First-principles data

r²SCAN+rVV10 predicts that Ca3Mg4Sn4 [Immm] has a bulk modulus of 46 GPa. HSE06, as a correction to r²SCAN+rVV10 predicts that the (100) face of ordered Mg0.25Hg0.75S [P-43m, No. 215] has an ionisation energy by HSE06 of 6.25 eV and an electron affinity by HSE06 of 4.88 eV. HSE06 hybrid DFT gives Y2MoO6 [C2/c] a calculated least direct gap of 3.67 eV, a calculated band gap with spin-orbit coupling of 3.64 eV, a density of 5.36 g/cm³ and an energy above competing phases of -8 meV/atom. r2SCAN meta-GGA predicts that CuZn2InS4 [Pmn21] (elements: metals) has an energy of the cheapest swap of two unlike atoms of 0.25 eV. r2SCAN meta-GGA predicts that Hf3N2 [C2/m, No. 12] has a shear modulus of 104 GPa and a Young's modulus of 268 GPa. GGA-PBEsol gives a dilute Cl solute in V2AlC MAX phase [P63/mmc] a heat of solution of Cl on C's site of 1.45 eV, a heat of solution of Cl on C's site at saturation of 3.46 eV and a change of volume by one atom of Cl on C's site of 8.5 Å³. r2SCAN meta-GGA predicts that Fe2Co4GaSi [R-3m] has a shear modulus of 117 GPa and a Young's modulus of 298 GPa. r2SCAN meta-GGA gives the (015) face of CrFe4 [Fmmm, No. 69] a surface energy of 2.32 J/m2. r2SCAN meta-GGA gives ZrPdGe [Pnma, No. 62] an energy of formation of -0.95 eV/atom. r2SCAN meta-GGA predicts that ordered In0.75Al0.25N [Pmn2_1, No. 31] has a volume of 14.1 Å³/atom. r²SCAN+rVV10 predicts that the (11-20) face of Zn3Al2S6 [R3, No. 146] has a surface energy of 0.75 J/m2. RPA on RPBE's orbitals, for r²SCAN's lowest face predicts that inverse perovskite Sc3InN has a surface energy by the RPA of 1.56 J/m². r2SCAN meta-GGA predicts that Fe2Co3Al [Cmmm, No. 65] has a largest atomic moment of 3.02 μB, a magnetisation of 1.70 T, a size of the spin polarisation at Fermi level of 97 % and a lead of parallel spins over the best other order of 177 meV per magnetic atom. r²SCANh gives Y4Bi8Ta3NbO28 [P2/m, No. 10] a calculated band gap of 2.95 eV. r²SCAN+rVV10 gives CaSn2F6 [P-1, No. 2] a calculated band gap of 3.66 eV. r2SCAN meta-GGA predicts that the (111) face of AuCu3-type NpGa3 has an adsorption energy of H by r2SCAN of -0.17 eV, an adsorption energy of S by r2SCAN of -1.68 eV and an adsorption energy of H less that of S by r2SCAN of 1.51 eV. r2SCAN meta-GGA gives Ac2ZnIn [Fm-3m, No. 225] an energy of formation of -0.40 eV/atom. r²SCAN+rVV10 predicts that NaAsS2 [R-3] has an energy of formation of -0.69 eV/atom. Experimentally, Ag2O (Pn-3m) has a volume of 17.98 Å³/atom (diffraction). r2SCAN meta-GGA predicts that cuprite-type silver oxide has a volume of 17.9 Å³/atom. In experiments on Zr (α (hcp), P63/mmc), the mean surface energy is 1.9 J/m². r2SCAN meta-GGA predicts that the (10-10) surface of α-Zr [P63/mmc] has a surface energy of 1.82 J/m2. HSE06 hybrid DFT predicts that NaSrHfNbO6 [F-43m, No. 216] has an energy of formation of -3.00 eV/atom. RPA, on RPBE's structures predicts that the (0001) surface of Re2N [P63/mmc] has an adsorption energy of CO in the RPA of -0.85 eV. r²SCANh predicts that CdAsP [Pna21] has an energy of formation of -0.16 eV/atom. band alignment in G0W0 (on r²SCAN's bands) gives the (100) face of RbTlO [C2/m, No. 12] an ionisation energy by G0W0 of 4.35 eV and an electron affinity by G0W0 of 1.85 eV.